Heusler FeCo$_2$Ge, +1.2% axial strain in the [110] direction / SevenNet-0 (machine-learned potential) / lowest optical phonon frequency at Γ (imaginary shown as negative): 85.52 cm⁻¹
CaRu$_2$GeAs (I4mm), biaxially strained by -0.5% in the (100) plane / PET-OMat-S (machine-learned potential) / lowest optical phonon frequency at Γ (imaginary shown as negative): 133.5 cm⁻¹
cubic BaSi$_2$, +0.5% axial strain in the [001] direction / vdW-DF3-opt2 / lowest optical phonon frequency at Γ (imaginary shown as negative): 55.97 cm⁻¹
CsCu$_3$SSe (P3m1) / DFT-PBEsol / lowest optical phonon frequency at Γ (imaginary shown as negative): 58.07 cm⁻¹ / average high-frequency dielectric constant: 5.668 / directionally averaged long-wavelength refractive index: 2.381
La$_2$TeS (R3m) / PET-MAD-S 1.6 (machine-learned potential) / lowest optical phonon frequency at Γ (imaginary shown as negative): 98.74 cm⁻¹
hcp Au, +0.5% axial strain in the [11-20] direction / DFT-PBEsol / lowest optical phonon frequency at Γ (imaginary shown as negative): 38.59 cm⁻¹
BaIrGe (P4/nmm), biaxially strained by -3% in the (001) plane / DFT-r2SCAN / lowest optical phonon frequency at Γ (imaginary shown as negative): 62.68 cm⁻¹
trirutile MgTa$_2$O$_6$ / DFT-PBEsol / lowest optical phonon frequency at Γ (imaginary shown as negative): 31.54 cm⁻¹ / average high-frequency dielectric constant: 5.137 / directionally averaged long-wavelength refractive index: 2.266 / double refraction (n$_e$ − n$_o$): 0.100; vs experimental value: refractive index 2.18 (along c, direct focusing in a polarizing microscope)
La2SeF2Cl2 (R-3m) / rVV10 / lowest optical phonon frequency at Γ (imaginary shown as negative): 54.69 cm⁻¹
Cs2AgIrCl6 (Fm-3m) / DFT-PBEsol / lowest optical phonon frequency at Γ (imaginary shown as negative): 51.01 cm⁻¹
CdHgS$_2$ (I-42d), biaxially strained by +1.5% in the (100) plane / Stillinger-Weber (force field) / lowest optical phonon frequency at Γ (imaginary shown as negative): 88.06 cm⁻¹
HfPtNiZn (F-43m), biaxially strained by +2% in the (111) plane / DFT-PBEsol / lowest optical phonon frequency at Γ (imaginary shown as negative): 92.80 cm⁻¹
Ge$_5$SSe$_2$Te$_2$ (R3m) / DFT-r2SCAN / lowest optical phonon frequency at Γ (imaginary shown as negative): 34.93 cm⁻¹
CsRb$_2$KS$_2$ (P-4m2), +2.4% axial strain in the [100] direction / DFT-r2SCAN / lowest optical phonon frequency at Γ (imaginary shown as negative): 46.20 cm⁻¹ / average high-frequency dielectric constant: 3.050 / directionally averaged long-wavelength refractive index: 1.746
PtNiAl$_2$ (I-4m2) / SevenNet-0 (machine-learned potential) / lowest optical phonon frequency at Γ (imaginary shown as negative): 97.98 cm⁻¹
GaB$_2$ (P6/mmm), lattice fixed to that of AlB$_2$ / DFT-PBEsol / lowest optical phonon frequency at Γ (imaginary shown as negative): 181.0 cm⁻¹
NiSn (P63/mmc), -0.75% uniaxial strain along [0001] / DFT-HSE06 / lowest optical phonon frequency at Γ (imaginary shown as negative): 136.3 cm⁻¹
TaPd$_2$ (Immm) / DFT (LDA) / lowest optical phonon frequency at Γ (imaginary shown as negative): 124.5 cm⁻¹
ScRhFeCd (F-43m) / DFT-r2SCAN (remark: doubtful: the run may have ended in a false, metastable or unconverged electronic or spin state) / lowest optical phonon frequency at Γ (imaginary shown as negative): 83.18 cm⁻¹
AuZn$_5$ (P-62m), 7.5 GPa / PET-OMAD-S (machine-learned potential) / lowest optical phonon frequency at Γ (imaginary shown as negative): 93.92 cm⁻¹
Rb$_4$Se$_3$S (P3m1) / DFT (LDA) / lowest optical phonon frequency at Γ (imaginary shown as negative): 40.85 cm⁻¹
Ca$_4$MgTe$_5$ (Immm), (001)-plane biaxial strain: +2%, cell clamped out of plane / DFT-PBEsol / lowest optical phonon frequency at Γ (imaginary shown as negative): -45.43 cm⁻¹ / average high-frequency dielectric constant: 7.128 / directionally averaged long-wavelength refractive index: 2.670
Ti6InSb2 (P-62m) / SevenNet-l3i5 (machine-learned potential) (remark: doubtful: it relaxed to a cell whose proportions differ from the given one's by over 8%) / lowest optical phonon frequency at Γ (imaginary shown as negative): 56.91 cm⁻¹
D03 Ta$_3$W / PET-OMat-S (machine-learned potential) / lowest optical phonon frequency at Γ (imaginary shown as negative): 129.1 cm⁻¹
BC8 Si, biaxially strained by +1% in the (110) plane / spline MEAM (force field) / lowest optical phonon frequency at Γ (imaginary shown as negative): 196.3 cm⁻¹
KYSSe (R3m) / DFT-PBEsol / lowest optical phonon frequency at Γ (imaginary shown as negative): 104.3 cm⁻¹
BaPt$_3$Ni$_2$ (P6/mmm) / DFT (LDA) / lowest optical phonon frequency at Γ (imaginary shown as negative): 84.05 cm⁻¹
CaBr3 (P-1) / DFT-PBEsol / lowest optical phonon frequency at Γ (imaginary shown as negative): 37.55 cm⁻¹ / average high-frequency dielectric constant: 4.331 / directionally averaged long-wavelength refractive index: 2.081
Ti$_2$NbC (C2/m) / MACE-MPA-0 (machine-learned potential) / lowest optical phonon frequency at Γ (imaginary shown as negative): 86.86 cm⁻¹
SnSb2S2Te2 (R3m), +2.4% uniaxial strain along [1-100] / r²SCAN+rVV10 / lowest optical phonon frequency at Γ (imaginary shown as negative): 27.08 cm⁻¹
InGa3P2Sb2 (P-4m2), -1% biaxial strain in the (001) plane / DFT-r2SCAN / lowest optical phonon frequency at Γ (imaginary shown as negative): 52.02 cm⁻¹
CaZnSn (P6$_3$mc), 1.5 GPa / DFT-PBEsol / lowest optical phonon frequency at Γ (imaginary shown as negative): 93.06 cm⁻¹